Simulation summary

IrSnSe (P2_1/c)
functional: PBEsol
enthalpy of formation: -0.44 eV per atom

ordered ZrIr2Sn0.5Si0.5 (Amm2), 1:1 superlattice
functional: PBEsol
enthalpy of formation: -0.67 eV per atom

Zr2Ti2Mn3Rh (P4/mmm), 4:4 superlattice
functional: WC
DOS near E_F (about ±0.4 eV): 1.053 states/eV per atom
spin polarization ratio near the Fermi energy: -32.36 %

Sc2AgCu (Cmcm)
functional: rMS-RPBEl
DOS near E_F (about ±0.4 eV): 0.749 states/eV per atom

Mg2TaPt3 (P4/mmm)
functional: LDA
remark: doubtful: it includes the strain energy of another functional's geometry
enthalpy of formation: -0.79 eV per atom

VRu2Si (Fm-3m)
functional: r2SCAN
remark: not the ground state
atomic volume: 12.9 Å³/atom

ordered Si0.5Ge0.5O2 (P222_1), 2:2 superlattice
functional: PBEsol
conduction-band effective mass: 0.59 m0

Y2Ir2Zn (Immm)
functional: PBEsol
DOS near E_F (about ±0.4 eV): 0.524 states/eV per atom

TiRh3 (Pm-3m)
functional: r2SCAN
DOS near E_F (about ±0.4 eV): 0.846 states/eV per atom

PNBrCl (Cm), 2:2 superlattice
functional: evGW+BSE
binding energy E_b of the lowest-energy direct exciton: 1.944 eV
energy of the lowest optically active exciton: 5.817 eV
index of refraction n at a wavelength of 589 nm accounting for electron-hole attraction: 1.703

ordered TiFeNiGa0.5Al0.5 (P-4m2)
functional: r2SCAN
remark: doubtful: it includes the strain energy of another functional's geometry
enthalpy of formation: -0.43 eV per atom

Ti6SnPb (F4_132), 2:2 superlattice
functional: r2SCAN+rVV10
calculated bandgap: 0.00 eV

InN (P4_2/mnm)
functional: evGW@r2SCAN
absorption edge at α = 10 μm⁻¹: 1.994 eV
R(589 nm): 19.73 %
index of refraction at 589 nm: 2.480
imaginary part of the refractive index at 589 nm: 0.497
index of refraction at 193 nm: 1.933
imaginary part of the refractive index at 193 nm: 1.032
experimental value: InN (P63mc): refractive index 2.9

IrSeF (P3m1)
functional: rev-vdW-DF2
atomic volume: 16.7 Å³/atom

CrB-type TiB
functional: PBEsol+DMFT
calculated bandgap: 0.00 eV
experimental value: TiB (Pnma): band gap 0 eV (a metal, no gap)

Pd2AgAl (P4/mmm)
functional: PBEsol
atomic volume: 14.7 Å³/atom

cubic CaTiO3 (Pm-3m)
functional: vdW-DF-cx
atomic volume: 11.4 Å³/atom
experimental value: CaTiO3 (Pnma): volume 11.18 Å³/atom (298 K, diffraction)

LiPdAu (P-4m2), 2:2 superlattice
functional: rSCAN
remark: doubtful: it includes the strain energy of another functional's geometry
enthalpy of formation: -0.30 eV per atom

2H-TaS2 (P63/mmc)
functional: OFR2
DOS near E_F (about ±0.4 eV): 0.635 states/eV per atom

ordered LiAuSe0.5S0.5 (C2/m), 2:2 superlattice
functional: TM
remark: doubtful: it includes the strain energy of another functional's geometry
enthalpy of formation: -0.54 eV per atom

ScRh2NiB (P4/mmm)
functional: AM05
remark: doubtful: it includes the strain energy of another functional's geometry
enthalpy of formation: -0.71 eV per atom

CoSe, freestanding sheet
functional: HSEsol
vacuum work function: 4.64 eV

YGe2 (I4_1/amd)
functional: HSE12s
DOS near E_F (about ±0.4 eV): 0.313 states/eV per atom

Sc2AuCd (P4/mmm)
functional: r2SCAN
atomic volume: 20.5 Å³/atom